Computed values

[r2SCAN] CaBe2N2 (I4/mcm), neutral Be vacancy: vacancy-induced change in total magnetic moment = 2 Bohr magnetons
[r2SCAN] YCoGa5 (P4/mmm): crystal density = 6.96 g cm⁻³, ΔE vs. competing phases = -1 meV per atom, cohesive energy Ec = 3.74 eV atom⁻¹, DOS at EF = 0.26 per eV per atom
[r2SCAN] perovskite NdVO3(111) (remark: may be polar): specific surface energy = 1.62 J/m²
[r2SCAN+DMFT at 600 K, paramagnetic] cubic perovskite SrFeO3 (Pm-3m), double counting: following, kelvin: 600: DMFT-calculated electronic gap of the paramagnet = 0.0 eV, largest long-time local moment (z component, paramagnetic DMFT) = 3.00 Bohr magnetons, largest equal-time local moment along one axis in DMFT = 3.29 Bohr magnetons [lab value: SrFeO3 (Pm-3m): band gap = 0.0 eV (film, ellipsometry)]